[r²SCAN-L] Pt₇Cu₅ [No. 99], nickel substituting for platinum (site 4 of 7), 14.3% Ni substitution: density of states within about 0.4 eV of the Fermi level = 0.938 states/eV per atom, spin polarisation near the Fermi level = -12.62 %, net spin moment of the cell = 1.358 μB, largest spin moment on one atom = 0.708 μB
[HISS] Ba2In2O5 [C2/m]: theoretical widest gap near the Fermi level = 4.086 eV, theoretical gap between filled and empty levels = 4.086 eV; vs measured: Ba2In2O5 (Ima2): optical gap = 2.94 eV (at an unstated temperature, by diffuse reflectance spectroscopy, on a polycrystal)
[WC] (101) FeCu₂Al₄ surface [No. 139], 11.5 Å thick layer: work function = 4.36 eV
[N12] Pt₂Cu [No. 62] (remark: doubtful: it includes the strain energy of another functional's geometry): formation energy = -0.12 eV/atom
[PBEsol] AgCuGa2Se4 [I-4] (remark: doubtful: the gap is so narrow that the bands may be crossed or inverted): theoretical band gap = 0.11 eV
[LDA] (010) CoPS surface [No. 14], 5.3 Å thick layer: surface energy = 1.81 J/m2
[PBEsol] NiSi, slab model of the (001) surface, around 11 angstroms thick, outermost nickel swapped out for iridium: work function = 4.74 eV
[rVV10] GeAs₂Te₄ [No. 166], rhenium substituting for germanium, 1 out of 4: theoretical gap between filled and empty levels = 0.000 eV
[r2SCAN] (101) Ba₅Mg₄Ga surface [No. 123], 8.1 Å thick layer: surface energy = 0.47 J/m2
[PBEsol] In2GaTe3 [P-3m1], Sn substituting for Ga, 1 in 4: density of states within about 0.4 eV of the Fermi level = 0.446 states/eV per atom
[HSE06] Y₂Cu₃Zn₄Al [No. 115], lead substituting for aluminum, 1 out of 4: density of states within about 0.4 eV of the Fermi level = 0.444 states/eV per atom
[HSE06+D3(BJ)] HfZrSSe3 [P3m1], neutral O interstitial, 48-atom cell: theoretical widest gap near the Fermi level = 0.465 eV, theoretical gap between filled and empty levels = 0.465 eV
[HSE06] CaCu₂O₃ [No. 59], bismuth substituting for calcium, 1 out of 8 (remark: doubtful: the cells may differ in a second way, such as a distortion that only some of them made, so their differences needn't come from the stated change): density of states within about 0.4 eV of the Fermi level = 0.134 states/eV per atom
[PBEsol] (010) Au₆In₃Sb₂ surface [No. 14], 11.3 Å thick layer: surface energy = 0.59 J/m2
[HSE06] FeCo₃Si₄ [No. 146], neutral iron vacancy defect, 32 atoms per supercell: density of states within about 0.4 eV of the Fermi level = 0.111 states/eV per atom, spin polarisation near the Fermi level = 96.64 %, largest spin moment on one atom = 1.127 μB
[HSE03] Ti₄BN₂ [No. 63]: density of states within about 0.4 eV of the Fermi level = 0.337 states/eV per atom